Computed values

Crystal  Symmetry  System  measured  Theory  Remark  Result
InB3N3Sb  Pmm2, #25  at a pressure of 4 GPa  -  PBE+D3(BJ)  -  lattice constant a 2.637 Å; lattice constant b 6.004 Å; lattice constant c 8.221 Å; density 3.967 g/cm³; mean distance to the nearest neighbour 1.590 Å; shortest distance from In to its first shell of neighbours 2.238 Å
Na2TaNbO6  R3, #146  -  -  MACE-MPA-0+D3(BJ) (machine-learned potential)  without LO-TO splitting  highest zone-center phonon frequency 783 cm⁻¹
rhombohedral Sb  R-3m, #166  -3% equibiaxial strain in (10-10)  unstrained Sb (R-3m): volume 30.21 Å³/atom (299 K, diffraction)  PET-OMat-S (machine-learned potential)  -  volume 30.9 Å³ per atom
KScHf2O6  Amm2, #38  at a pressure of 5 GPa  -  SCAN  -  calculated smallest direct gap 4.182 eV
CdZnW2O8  P2  -  -  LDA  -  formation energy -2.22 eV per atom
Ba2TiTaO6  P4/mmm, #123  -  -  MS2  -  density of states within about 0.2 eV of the Fermi level 0.225 states/eV per atom
BiBr3  P6_322, #182  -1.5% equibiaxial strain in (0001)  -  r2SCAN+D3(BJ)  -  strain normal to the (0001) plane 1.653 %
TiHfCN  P4/mmm, #123  +2.25% equibiaxial strain in (001)  -  GGA-PBE  -  lattice constant a 3.208 Å; lattice constant c 4.454 Å; density 9.143 g/cm³; mean distance to the nearest neighbour 2.227 Å; shortest distance from Ti to its first shell of neighbours 2.227 Å; longest distance from Ti to its first shell of neighbours 2.268 Å
orthorhombic tridymite (SiO2)  C222_1, #20  uniaxially strained by +1.5% along [100], zero transverse strain  -  non-SCC DFTB (tight binding)  -  energy relative to the unstrained cell 0.598 meV/atom; uniaxial stress, positive in tension 0.932 GPa
TiSiO4  Cmmm, #65  +1% equibiaxial strain in (001)  -  rigid-ion Morse (force field)  -  energy relative to the unstrained cell 2.490 meV/atom; mean in-plane stress, positive in tension 4.145 GPa
GaAlO3  R-3, #148  R-3 ordering, 38% unlike pairs  -  GGA-PBEsol  -  density 5.256 g/cm³; mean distance to the nearest neighbour 1.878 Å; lattice constant a 4.888 Å; lattice constant c 26.51 Å
GaBAs2  R3m, #160  lattice parameters set to GaBP2 values  -  LDA  -  lowest optical phonon at the zone centre (negative if imaginary) 63.64 cm⁻¹
Ag2Cd  I4/mmm  -1.5% biaxial strain in the (001) plane  -  PET-OMAD-S (machine-learned potential)  -  volume 17.6 Å³ per atom
Ge3Si  R3m  +2.4% shear strain between [0001] and [11-20]  -  GGA-PBEsol  -  calculated band gap 0.18 eV
ordered In0.25Al0.75P  R3m, #160  +0.75% equibiaxial strain in (10-10)  -  GGA-PBE  doubtful  mean electron effective mass 0.35 electron masses
ordered Ga0.75Al0.25N  P3m1, #156  -  -  GGA-PBE  -  elastic constant C33 361.8 GPa; elastic constant C44 93.12 GPa; Poisson's ratio (Hill average) 0.246; Vickers hardness (empirical estimate) 16.35 GPa; longitudinal speed of sound in a polycrystal 7.800 km/s; transverse speed of sound in a polycrystal 4.527 km/s
TiPtSe4  P2/m  -  -  r2SCAN+D3(BJ)  -  density 7.057 g/cm³; mean distance to the nearest neighbour 2.530 Å; lattice constant a 5.919 Å; lattice constant b 3.641 Å; lattice constant c 6.104 Å; β of the conventional cell 91.26 °
Sn2GeSiO8  Cmmm, #65  +1.5% equibiaxial strain in (001)  -  SCAN  -  calculated band gap 1.46 eV
Ti4CrAlN2  P-6m2, #187  -  -  MACE-MPA-0 (machine-learned potential)  -  formation energy -0.99 eV per atom
Li5CoMn2O8  C2, #5  -  -  PBE+U  -  formation energy -2.06 eV per atom
stannite Cu2ZnSnSe4  -  +1.6% equibiaxial strain in (001)  -  SevenNet-0 (machine-learned potential)  -  energy relative to the unstrained cell 1.899 meV/atom; mean in-plane stress, positive in tension 0.783 GPa
VS2  -  freestanding sheet  -  LDA (VWN)  -  density of states within about 0.2 eV of the Fermi level 0.753 states/eV per atom; spin polarisation near the Fermi level -17.24 %; largest spin moment on one atom 0.486 μB
InBAsSb  Pmm2, #25  -  -  PBE+D4  -  volume 23.0 Å³ per atom
Nb2WMoO8  C2/m  -  -  PBE+U  -  density of states within about 0.4 eV of the Fermi level 0.325 states/eV per atom; spin polarisation near the Fermi level -36.62 %; largest spin moment on one atom 2.105 μB